Calculated properties

trigonal CrSb$_2$Ti (space group P$\bar{3}$m1, trigonal) was studied in DFT-PBE, where its average band velocity magnitude at E$_F$ equals 2.318 10⁵ m/s and its largest single-site spin moment (m$_{max}$) equals 2.418 μ_B. monoclinic ordered Sn$_{0.5}$Ge$_{0.5}$S (space group Cm, monoclinic) was studied in PET-OMat-S (machine-learned potential), where its bulk modulus B equals 34 GPa. Within DFT-PBEsol, hexagonal MoN$_2$Ti (space group P$\bar{6}$, hexagonal) (-0.5% [1$\bar{1}$00] uniaxial strain) is found to have a lattice parameter c of 5.533 Å, a crystallographic density D$_x$ of 6.999 g/cm^3, a nearest-neighbor distance averaged over all atoms of 2.004 Å, a smallest first-neighbour distance of molybdenum of 1.963 Å, a first-shell Mo bond distance (max.) of 2.094 Å and an average Poisson strain of 0.132 %. tetragonal Ba$_2$BiNbO$_6$ (space group P4/mmm, tetragonal) was studied in DFT (r2SCAN) (remark: doubtful: it includes the strain energy of another functional's geometry), where its formation enthalpy equals -2.58 eV atom⁻¹. tetragonal O$_6$OsTc (space group P4/mmm, tetragonal) (+0.5% [001] uniaxial strain) was studied in DFT-PBEsol, where its mean atomic volume equals 13.0 Å³/atom. θ-Ni2Si (space group P63/mmc) was studied in DFT-PBEsol, where its N(E) within ~0.2 eV of E$_F$ equals 0.568 states/eV per atom. Within rev-vdW-DF2, ReSTe (space group Pm) is found to have a mean first-shell distance ⟨R⟩ for the Re site of 2.544 Å. trigonal As$_4$GaSc$_3$ (space group P3m1, trigonal) (same cell size and shape as In$_3$GaAs$_4$) was studied in DFT-PBEsol, where its nearest-neighbor distance averaged over all atoms equals 2.562 Å and its average distance from the Sc site to its 4 nearest neighbors equals 2.609 Å. orthorhombic ordered Si$_{0.5}$Sn$_{0.5}$ (space group Pmma, orthorhombic) ((001)-plane biaxial strain: -2.4%) was studied in GFN1-xTB (tight binding) (remark: without LO-TO splitting), where its ω$_{max}$(Γ) equals 484 1/cm. Within r2SCAN+D3(BJ), trigonal P$_2$PbSi (space group P3m1, trigonal) (remark: doubtful) is found to have an orientationally averaged effective hole mass (harmonic average) of 0.466 m_0. rhombohedral ordered Cd$_{0.25}$Zn$_{0.75}$O (space group R3m, rhombohedral) was studied in DFT-PBEsol (remark: without LO-TO splitting), where its ω$_{max}$(Γ) equals 568 1/cm. orthorhombic CoF$_4$Mg (space group Cmmm, orthorhombic) was studied in SevenNet-0 (machine-learned potential), where its lowest optical-branch frequency at the BZ center (negative for an imaginary mode) equals 70.85 1/cm. Within hybrid DFT (HSE06), zinc-blende OZn is found to have a calculated band gap of 2.38 eV. Experimentally, OZn (F-43m) has a band gap of 3.27 eV (zinc blende). tetragonal Br$_3$Ca$_2$PSn (space group P4/mmm, tetragonal) (-0.75% [100] uniaxial strain) was studied in DFT (r2SCAN), where its lattice parameter c equals 5.873 Å, its crystallographic density D$_x$ equals 3.787 g/cm^3, its nearest-neighbor distance averaged over all atoms equals 2.938 Å, its smallest first-neighbour distance of bromine equals 2.936 Å, its first-shell Br bond distance (max.) equals 2.973 Å and its average Poisson strain equals 0.089 %. trigonal ordered VW$_{0.5}$Mo$_{0.5}$S$_4$ (space group P3m1, trigonal) was studied in r2SCAN+rVV10 (remark: doubtful: it includes the strain energy of another functional's geometry), where its formation enthalpy equals -1.05 eV atom⁻¹. Within DFT-PBE, orthorhombic B$_2$C$_3$Cd$_6$O$_3$ (space group Pmm2, orthorhombic) is found to have a N(E) within ~0.4 eV of E$_F$ of 0.193 states/eV per atom. tetragonal B$_{12}$PbSn (space group P4/mmm, tetragonal) was studied in DFT-PBEsol, where its calculated band gap equals 0.76 eV. gamma-CuTi was studied in DFT (LDA), where its N(E) within ~0.2 eV of E$_F$ equals 0.586 states/eV per atom and its average band velocity magnitude at E$_F$ equals 4.058 10⁵ m/s. trigonal C$_2$SiTi (space group P3m1, trigonal) was studied in DFT-PBE (remark: doubtful), where its effective mass of electrons equals 0.91 m_0. Zn3BiPAs2 (space group P-6m2) was studied in DFT (r2SCAN), where its N(E) within ~0.2 eV of E$_F$ equals 0.139 states/eV per atom. Within PET-OMat-S (machine-learned potential), cubic MnRu (space group Pm$\bar{3}$m, cubic) is found to have a mean atomic volume of 13.4 Å³/atom. GeS$_2$-II was studied in PBEsol+D3(BJ) (remark: doubtful: it relaxed to a cell whose proportions differ from the given one's by over 8%), where its mean atomic volume equals 21.4 Å³/atom. In the lab, it shows a volume of 22.88 Å³/atom (diffraction). Within GW (G₀W₀@PBE), trigonal AlO$_3$Y (space group P3m1, trigonal) ((0001)-plane biaxial strain: -1%) is found to have a calculated band gap of 4.61 eV. TaW2Mo3 (space group Pm) (+0.75% uniaxial strain along [100]) was studied in DFT-PBEsol, where its first-shell Mo bond distance (max.) equals 3.222 Å and its average Poisson strain equals -0.237 %.